Simulation summary

| Formula | Symmetry | System | Theory | Remark | Result | measured |
|---|---|---|---|---|---|---|
| trigonal LaMnSbO₆ | P312 | point defect Oᵢ⁰, calculated in a cell of 27 atoms | HISS | - | calculated widest gap near the Fermi level 4.173 eV; calculated gap between filled and empty levels 4.173 eV; net spin moment of the cell 9 μB; largest spin moment on one atom 2.773 μB | - |
| Mg2Cd2SeTe3 | R3m | Bi substituting for Te (site 1 of 3), 1 in 12 | HSE03 | - | calculated widest gap near the Fermi level 0.933 eV; calculated gap between filled and empty levels 0.000 eV | - |
| Cd3HgS2Te2 | R3m | - | HISS | - | calculated widest gap near the Fermi level 0.818 eV; calculated gap between filled and empty levels 0.818 eV | - |
| orthorhombic Mg₃CdZn₂O₆ | C222 | point defect Fᵢ⁰, calculated in a cell of 24 atoms | HSE06 | - | calculated widest gap near the Fermi level 2.708 eV; calculated gap between filled and empty levels 0.343 eV; net spin moment of the cell 1 μB; largest spin moment on one atom 0.482 μB | - |
| cubic RbKHgTe | F4̄3m | point defect Sr_K, 1 out of 8 | M06-SX | - | calculated widest gap near the Fermi level 1.929 eV; largest spin moment on one atom 0.016 μB | - |
| cubic Cs₂NaAlF₆ | Fm3̄m | point defect Na_Al⁰, calculated in a cell of 40 atoms | mTASK | - | calculated widest gap near the Fermi level 11.63 eV; calculated gap between filled and empty levels 0.000 eV | - |
| monoclinic Pb₆S₅Te | P2/m | point defect Sb_Te, 1 out of 4 | r2SCAN | - | calculated widest gap near the Fermi level 0.382 eV; calculated gap between filled and empty levels 0.000 eV | - |
| ZnTa2O6 | Imm2 | S substituting for O (site 2 of 3), 1 in 24 | HSE06 | - | calculated widest gap near the Fermi level 2.819 eV; calculated gap between filled and empty levels 2.819 eV | undoped ZnTa2O6 (Pbcn): band gap = 4.36 eV |
| trigonal KBaSb | P31m | point defect Te_Sb (next to 3 Ba and 6 K), 1 out of 18 | r2SCAN | - | calculated widest gap near the Fermi level 1.016 eV; calculated gap between filled and empty levels 0.000 eV | - |
| orthorhombic YScO₃ | Pnma | point defect Te_Sc, 1 out of 8 | B3LYP | doubtful: this method may have relaxed the cell to another structure than the given one | calculated widest gap near the Fermi level 1.779 eV; calculated gap between filled and empty levels 1.779 eV; largest spin moment on one atom 0.259 μB | YScO3 (amorphous): band gap = 6.0 eV (film) |
| tetragonal Cs₂RhF₄Cl₂ | I4/mmm | point defect Vac_Cl⁰, calculated in a cell of 36 atoms | r2SCAN+D3(BJ) | - | calculated widest gap near the Fermi level 0.881 eV; calculated gap between filled and empty levels 0.000 eV | - |
| trigonal GaBAs₂ | P3m1 | point defect Zn_Ga, 1 out of 9 | WC | doubtful: the k-points may have missed a band edge, or a crossing of bands | calculated widest gap near the Fermi level 0.270 eV | - |
| Cu2Ti3O8 | C2/m | Zr substituting for Ti (site 1 of 2), 1 in 6 | r2SCAN+D3(BJ)-ATM | not the ground state | calculated widest gap near the Fermi level 0.906 eV; calculated gap between filled and empty levels 0.906 eV | - |
| rhombohedral Li₄CuBr₅ | R3m | point defect Se_Br (site 3 of 5), 1 out of 15 | HSE06 | - | calculated widest gap near the Fermi level 3.242 eV; calculated gap between filled and empty levels 0.000 eV | - |
| WMoSeTe3 | - | sheet | HSE06 | - | calculated widest gap near the Fermi level 1.565 eV; calculated gap between filled and empty levels 1.565 eV | - |
| tetragonal AcZn₂PN₄ | I4̄2m | - | HISS | - | calculated widest gap near the Fermi level 3.538 eV; calculated gap between filled and empty levels 3.538 eV | - |
| tetragonal Cs₂NbSBr₅ | I4mm | point defect Bi_S, 1 out of 4 | PBEsol | - | calculated widest gap near the Fermi level 0.835 eV; calculated gap between filled and empty levels 0.000 eV | - |
| wurtzite InN | - | - | HSE12 | - | calculated widest gap near the Fermi level 1.070 eV; calculated gap between filled and empty levels 1.070 eV | band gap = 0.7 eV (photoluminescence) |
| cubic Mg₃N₂ | Ia3̄ | point defect Mn_Mg, 1 out of 24 | r2SCAN | - | calculated widest gap near the Fermi level 1.191 eV; calculated gap between filled and empty levels 1.191 eV | undoped Mg3N2 (Ia-3): band gap = 2.8 eV |
| ilmenite NiTiO₃ | - | point defect Mo_Ti, 25% Mo-doped | HSE06 | not the ground state; doubtful | calculated widest gap near the Fermi level 1.520 eV; calculated gap between filled and empty levels 1.520 eV; net spin moment of the cell 6 μB; largest spin moment on one atom 1.708 μB | - |
| beta-Y₂Si₂O₇ | - | point defect Ge_O (site 3 of 3), 4.76% Ge-doped | M06-2X | - | calculated widest gap near the Fermi level 4.581 eV; calculated gap between filled and empty levels 4.581 eV | - |
| Ga2NP | R3m | Al substituting for Ga (next to 4 N), 1 in 16 | LC-ωPBE | - | calculated widest gap near the Fermi level 4.574 eV; calculated gap between filled and empty levels 4.574 eV | - |
| AuAgS4 | P2/c | neutral Ag-on-Au antisite, 24-atom cell | HSE06 | doubtful | calculated widest gap near the Fermi level 0.473 eV | - |
| monoclinic CdZn₂S₃ | Cm | point defect Al_Cd (site 2 of 2), 1 out of 6 | r2SCAN+D3(BJ)-ATM | - | calculated widest gap near the Fermi level 2.326 eV; calculated gap between filled and empty levels 0.000 eV | - |
| chalcopyrite CdGeP₂ | I4̄2d | point defect Pd_Ge, 10% Pd-doped | HSE06 | - | calculated widest gap near the Fermi level 0.818 eV; calculated gap between filled and empty levels 0.089 eV | undoped CdGeP2 (I-42d): band gap = 1.8 eV |
| monoclinic CsNiC₃N₃S₃ | P2₁/c | - | PBEsol+U | - | calculated widest gap near the Fermi level 1.884 eV; calculated gap between filled and empty levels 1.884 eV | - |
| Cd3Hg4Te7 | Cm | Zn substituting for Hg (site 1 of 4), 1 in 8 | HSE06 | - | calculated widest gap near the Fermi level 0.661 eV; calculated gap between filled and empty levels 0.661 eV | - |
| trigonal K₄Zr₅O₁₂ | P3̄m1 | point defect Cs_K (site 2 of 2), 1 out of 8 | WC | - | calculated widest gap near the Fermi level 3.199 eV; calculated gap between filled and empty levels 3.199 eV | - |
| rhombohedral MgCN₂ | R3̄m | point defect Zr_Mg, 1 out of 16 | SCAN0 | - | calculated widest gap near the Fermi level 3.549 eV; calculated gap between filled and empty levels 2.446 eV; net spin moment of the cell 2 μB; largest spin moment on one atom 1.178 μB | - |
| tetragonal ordered Mg₀.₂Cd₀.₈O | I4̄ | point defect S_O (next to 4 Cd), 1 out of 20 | r2SCANh | - | calculated widest gap near the Fermi level 1.378 eV; calculated gap between filled and empty levels 1.378 eV | - |
| rhombohedral Al₂S₃ | R3̄ | point defect Vac_S⁰, calculated in a cell of 70 atoms | HISS | - | calculated widest gap near the Fermi level 2.427 eV; calculated gap between filled and empty levels 2.427 eV | undoped Al2S3 (α, P61): band gap = 4.1 eV (300 K) |
| rhombohedral CdSnO₃ | R3c | point defect Fᵢ⁰, calculated in a cell of 40 atoms | HSEsol | - | calculated widest gap near the Fermi level 1.714 eV; calculated gap between filled and empty levels 1.714 eV; net spin moment of the cell 1 μB; largest spin moment on one atom 0.732 μB | undoped CdSnO3 (perovskite): band gap = 3.0 eV |